First-principles data

Q: What does r²SCAN+rVV10 give for Ga replacing Li in tetragonal NiCu2Li in P4/mmm (1/8 substitution)?
A: The ΔE_sub is -1.26 eV.

Q: What does GLLB-SC give for hexagonal CdTe(11-20) surface (t_film = 7.0 Å)?
A: The computed Eg (direct) is 3.040 eV.
Experiment gives CdTe (P63mc) a band gap of 1.47 eV (film, UV-Vis absorption).

Q: What does r2SCAN give for trigonal NbTiN2(10-10) surface in P-3m1 (t_film = 7.6 Å)?
A: The workfunction is 3.97 eV.

Task: estimate the r²SCAN+D4 result for B2 MgAu(110) surface in Pm-3m (t_film = 18.7 Å) (remark: doubtful: it includes the strain energy of another functional's geometry).
Answer: γ_surf 1.02 J/m²

Task: estimate the PBE result for Cu4Zn2ZrGeS8 in Amm2 (remark: doubtful: it includes the strain energy of another functional's geometry).
Answer: mixing energy relative to Cu2ZnZrS4 and Cu2ZnGeS4 in the I-42m structure 4.737 meV atom⁻¹

Q: What does PBE give for SrCaTiSnO6 in I-4?
A: The density is 5.143 g/cc, the average nearest-neighbor distance is 2.095 Å, the lattice parameter along the a axis is 5.585 Å, the unit-cell parameter c is 8.079 Å, the avg. distance from Ti to its 6 NNs is 1.974 Å and the avg. distance from Sn to its 6 NNs is 2.074 Å.

Task: estimate the r²SCAN+rVV10 result for monoclinic Hf3SnSe2S6 in C2/m (remark: doubtful: the gap is so narrow that the bands may be crossed or inverted).
Answer: computed band-gap energy 0.03 eV

Task: estimate the HSE06@PBE result for monoclinic SnGe2SeTe2 in Cm.
Answer: computed Eg (direct) 0.632 eV

Q: What does PBEsol give for the (11-20) surface of In2NP in R3m (5.7 Å film)?
A: The average nearest-neighbor distance is 2.213 Å, the film thickness (nucleus to nucleus) is 4.675 Å and the smallest interatomic separation is 2.071 Å.

Task: estimate the LDA result for a two-dimensional (2D) nanosheet of monoclinic Bi4Sb2Te9 in C2/m (1L) (remark: doubtful: it includes the strain energy of another functional's geometry).
Answer: ΔHf -0.11 eV per atom

Task: estimate the HSE06@PBE result for the (110) surface of Sn7S2Se5 in C2/m (8.1 Å film).
Answer: computed band-gap energy 1.23 eV

Task: estimate the PET-OMat-S (machine-learned potential) result for a neutral Ta monovacancy in hexagonal TaWTe4 in P-6m2 (relative to the pure elements, supercell of 24 atoms) (remark: doubtful: it includes the strain energy of another functional's geometry).
Answer: E_f 2.27 eV

Task: estimate the r²SCAN+D3(BJ) result for a neutral Se monovacancy in trigonal MgCdSSe in P3m1 (calculated in a cell of 36 atoms).
Answer: computed max. energy gap near EF 2.075 eV and computed energy separation between the highest filled and lowest empty states 2.075 eV

Task: estimate the r2SCAN result for a neutral Hg-on-Mn antisite in CsCl-type MnHg in Pm-3m (32-atom cell, Mn-rich) (remark: doubtful: it includes the strain energy of another functional's geometry).
Answer: E_f 0.87 eV

Q: What does PBEsol give for F replacing O (next to 1 Nb and 1 Ti) in tetragonal Pb2TiNbO6 in P4/mmm (1/18 substitution)?
A: The lattice parameter along the a axis is 3.989 Å, the unit-cell parameter c is 8.026 Å, the mean distance between the dopant and its 2 nearest neighbours is 2.104 Å and the change in average atomic volume is 1.057 %.

Task: estimate the rVV10 result for a neutral H interstitial in PtPdSe4 in P2/m (24-atom cell).
Answer: displacement d_max of the most displaced host atom 0.444 Å

Q: What does PBE give for orthorhombic W2Al2BiSb in Amm2?
A: The density of states within about 0.4 eV of the Fermi energy is 0.258 states/eV per atom and the mixing energy relative to WAlBi and WAlSb in the I4mm structure is 13.62 meV atom⁻¹.

Q: What does rev-vdW-DF2 give for a sheet of PbCdBr4 in P2/m (1 layer)?
A: The ionization potential (IP) is 6.94 eV.

Q: What does PET-MAD-S 1.6 (machine-learned potential) give for the (10-10) surface of wurtzite InAs in P63mc (7.4 Å film)?
A: The γ_surf is 0.49 J/m².
Experiment gives InAs (F-43m) a surface energy of 0.43 J/m² (single crystal, (110) face, indentation).

Task: estimate the r2SCAN result for Al substituting for Si (next to 3 Hf, 4 Si and 1 Ti) in HfTiSi4 in C2/m (12.5% Al).
Answer: density of states within about 0.4 eV of the Fermi energy 0.229 states/eV per atom

Q: What does LDA give for spinel LiTi2O4 in Fd-3m?
A: The density of states within about 0.4 eV of the Fermi energy is 0.326 states/eV per atom.

Q: What does r2SCAN give for a sheet of TiCrBr3Cl3?
A: The highest spin moment of any atom is 2.898 μB.

Task: estimate the PBE+SOC result for a sheet of CdPO3.
Answer: electron affinity χ 6.05 eV

Q: What does PBE give for h-BN-type MgO(11-20) surface (t_film = 7.0 Å)?
A: The average nearest-neighbor distance is 1.994 Å, the film thickness (nucleus to nucleus) is 5.283 Å and the smallest interatomic separation is 1.981 Å.

Q: What does WC give for a neutral O monovacancy in hexagonal La2O3 in P6/mmm (calculated in a cell of 30 atoms) (remark: doubtful: the moment doesn't fit the electron count, so bands are partly filled on this k-mesh)?
A: The total spin magnetic moment of the cell is 0.973 μB and the highest spin moment of any atom is 0.195 μB.

Q: What does PBE give for trigonal SrGaAl2Si(11-20) surface in P-3m1 (t_film = 6.3 Å)?
A: The γ_surf is 0.73 J/m².

Q: What does PET-MAD-S 1.6 (machine-learned potential) give for δ-WN in P-6m2?
A: The V/N is 10.1 Å^3/atom.
Experimentally, it has a volume of 10.23 Å³/atom (diffraction).

Task: estimate the PBEsol result for a neutral Se interstitial in Rb2Li2SeS in P21/m (24-atom cell, from the pure elements).
Answer: E_f 1.03 eV

Q: What does PBEsol give for Se replacing Cl in trigonal Mg2AsCl in P3m1 (11.1% Se-doped, at a (0001) biaxial strain of -1.2% (ordered structure's axes))?
A: The computed max. energy gap near EF is 1.105 eV and the computed energy separation between the highest filled and lowest empty states is 0.000 eV.

Q: What does PBEsol+SOC give for tetragonal Na2TaNbO6 in P4/m?
A: The computed band-gap energy is 1.86 eV.

Q: What does PBE give for O substituting for N (site 1 of 3) in Hf3CN2 in P2/m (1 in 8)?
A: The density of states within about 0.4 eV of the Fermi energy is 0.262 states/eV per atom.

Q: What does PBEsol give for the (10-10) surface of NiPt in R-3m (3.9 Å film)?
A: The magnetic moment per atom is 0.49 μ_B/atom.